Simulation summary

At the DFT (PBEsol) level, Ca3Mg (Pm-3m) (remark: doubtful) shows an average electron speed at the Fermi level of 3.108 10⁵ m/s.
According to N12-SX, Br2 O4 Sr1 (Ccce, No. 68) has a calculated direct band gap of 3.792 eV.
At the HSE06 hybrid DFT level, PdAg3 (I4/mmm) shows a density of electronic states g(E) within roughly 0.2 eV on either side of the Fermi level of 0.226 states/eV per atom and an average electron speed at the Fermi level of 13.03 10⁵ m/s.
At the r2SCAN meta-GGA level, ordered MgS0.2Se0.8 (Immm, No. 71) (at 2 GPa) shows a lattice parameter a of 3.790 Å, a cell parameter along the b axis of 5.364 Å, a c-axis lattice parameter of 18.96 Å, a volumetric mass density of 4.044 g/cm3, a mean nearest-neighbour distance of 2.657 Å and a smallest first-neighbour distance of sulfur of 2.608 Å.
At the DFT (PBEsol) level, Cs1 La1 O8 Te2 (P-3m1, No. 164) shows an ε_∞ (isotropic average) of 2.852, a n_avg (long-wavelength limit, mean over directions) of 1.689 and a birefringence (n_e − n_o) of -0.035.
At the DFT (PBEsol) level, Se8 Sn3 Zn5 (R-3m, No. 166) shows an average volume per atom of 21.1 Å^3/atom.
According to DFT (PBEsol), BaPt2BAs (I4mm) has a ΔH_f of -0.51 eV per atom.
According to vdW-DF-cx, Hf1 Se6 Sn2 (R-3, No. 148) (+2.4% uniaxial strain parallel to [11-20]) has a density of electronic states g(E) within roughly 0.2 eV on either side of the Fermi level of 0.143 states/eV per atom.
At the r2SCAN meta-GGA level, FrAgF5 (C2/m) (remark: doubtful: two programs disagree under PBEsol) shows a lattice parameter a of 11.22 Å.
According to SevenNet-l3i5 (machine-learned potential), Au2 Cr1 (P6_3/mmc, No. 194) (remark: not the ground state; doubtful: it relaxed to a cell whose proportions differ from the given one's by over 8%) has a ΔH_f of 0.18 eV per atom.
According to HSE06 hybrid DFT, C5 Si3 Ti1 W1 (P3m1, No. 156) (-2.4% [11-20] uniaxial strain, lateral dimensions fixed) has a calculated energy band gap of 0.00 eV.
According to MACE-MPA-0 (machine-learned potential), Ag1 Pd2 W1 (P4/mmm, No. 123) (ε_biax = -0.75% in the (001) plane) (remark: without LO-TO splitting) has a highest optical phonon frequency at Γ of 171 cm-1.
According to r2SCAN meta-GGA, powellite (CaMoO4) has an average volume per atom of 13.0 Å^3/atom. Experimentally, it has a volume of 12.98 Å³/atom (diffraction).
According to HSE06+D3, Ga1 In1 S3 (Cmc2_1, No. 36) (ε_biax = -1.5% in the (010) plane) (remark: doubtful: the cell isn't fully relaxed) has a calculated energy band gap of 3.09 eV. Experiment gives unstrained Ga1 In1 S3 (P61) a band gap of 2.73 eV (imaging spectroscopic ellipsometry).
At the PBEsol+U level, As2 Co2 Hf1 Zr1 (P-4m2, No. 115) shows a directionally averaged hole effective mass (harmonic mean) of 1.198 mₑ, a Voigt–Reuss–Hill shear modulus of 92.73 GPa, a Young's modulus (Voigt–Reuss–Hill average) of 236.3 GPa, an elastic constant C11 of 295.8 GPa and an elastic constant C12 of 122.0 GPa.
At the HISS level, TiCoAl (I4mm) shows a density of electronic states g(E) within roughly 0.2 eV on either side of the Fermi level of 0.520 states/eV per atom, an average electron speed at the Fermi level of 3.390 10⁵ m/s, a Voigt–Reuss–Hill shear modulus of 93.68 GPa, a Young's modulus (Voigt–Reuss–Hill average) of 236.6 GPa, an elastic constant C11 of 315.3 GPa and an elastic constant C12 of 73.45 GPa.
At the TASK level, PbHgS2 (P-3m1) shows a calculated energy band gap of 0.46 eV.
According to PET-OMAD-S (machine-learned potential), Ca1 Mg1 Si1 (Pnma, No. 62) has an incompressibility of 50 GPa.
At the DFT (PBEsol) level, InGa4As5 (R3m) shows an elastic constant C44 of 33.57 GPa, an isotropic Poisson ratio (VRH) of 0.256, an empirically estimated Vickers hardness of 5.712 GPa, a longitudinal sound velocity v_l (polycrystalline) of 4.635 km/s, an isotropic aggregate V_S of 2.654 km/s and a θ_D^el of 305.4 K.
According to optB88-vdW, Ag1 Bi1 I6 Li2 (R3, No. 146) (remark: doubtful: it includes the strain energy of another functional's geometry) has a ΔH_f of -1.03 eV per atom.
According to HSE06 hybrid DFT, KZrSbO5 (C2/c) has a calculated energy band gap of 3.65 eV.
At the B3LYP level, Ca3 S2 Se1 (P-3m1, No. 164) shows a calculated energy band gap of 3.60 eV.
At the HSE06 hybrid DFT level, Al1 As4 B1 In2 (Amm2, No. 38) (in the In2AlBP4 lattice) shows a calculated direct band gap of 0.526 eV.
According to HSE06 hybrid DFT, Ta2 Ti1 W4 (R-3m, No. 166) has a calculated energy band gap of 0.00 eV.